Simulation summary

According to PBEsol, In3Ga2As5 (R3m) (+1.6% biaxial strain in the (11-20) plane) has a volume of 26.6 Å³ per atom.
According to rev-vdW-DF2, PbO (Cmce) has a volume of 19.1 Å³ per atom. Measurements on PbO (P4/nmm) find a volume of 19.63 Å³/atom (78 K, diffraction).
According to PBE+U, GdZrF7 (P2_1, monoclinic) has a volume of 16.6 Å³ per atom.
According to MACE-MPA-0 (machine-learned potential), TaGe (F-43m, cubic) has a volume of 24.2 Å³ per atom.
At the PBE level, Hf3GeO8 (Pmm2, orthorhombic) shows a volume of 11.2 Å³ per atom.
According to MACE-MPA-0 (machine-learned potential), chalcopyrite CuGaSe2 ((001) plane strained biaxially by -1.2%) has a volume of 22.5 Å³ per atom. In the lab, unstrained CuGaSe2 (I-42d) shows a volume of 21.76 Å³/atom (293 K, diffraction).
According to PBEsol, orthorhombic CsPbBr3 ((001) plane strained biaxially by +1.2%) has a volume of 37.1 Å³ per atom. Experiment gives unstrained CsPbBr3 (Pnma) a volume of 39.66 Å³/atom (293 K, diffraction).
At the GFN1-xTB (tight binding) level, Sn2Ge3Si3 (Cm, monoclinic) (uniaxial [100] strain of +2%) shows a volume of 25.3 Å³ per atom.
According to MACE-MPA-0 (machine-learned potential), Ge2ZrTiO6 (I4mm, tetragonal) (under 5 GPa) has a volume of 13.2 Å³ per atom.
According to SevenNet-l3i5 (machine-learned potential), CuIn2Sn2 (C2/c, monoclinic) ((100) plane strained biaxially by +0.5%) has a volume of 24.4 Å³ per atom.
At the PBE level, Ti3SiO8 (C2/m, monoclinic) shows a volume of 10.0 Å³ per atom.
According to PET-OMat-S (machine-learned potential), Cu2In3Sn (Amm2, orthorhombic) (under 1.5 GPa) has a volume of 20.9 Å³ per atom.
According to PBE, Pb2HfTiO6 (P4/mmm, tetragonal) (under 2 GPa) has a volume of 13.4 Å³ per atom.
According to PBE, SnSi3Ge4 (P-4m2, tetragonal) (uniaxial [001] strain of -1.6%) has a volume of 23.6 Å³ per atom.
According to PET-OMAD-S (machine-learned potential), Zn3P2 (Ia-3, cubic) has a volume of 17.9 Å³ per atom. As measured, Zn3P2 (P42/nmc) has a volume of 18.59 Å³/atom (diffraction).
According to PBE+D3(BJ), AgCuF2 (P4/mmm, tetragonal) has a volume of 13.6 Å³ per atom.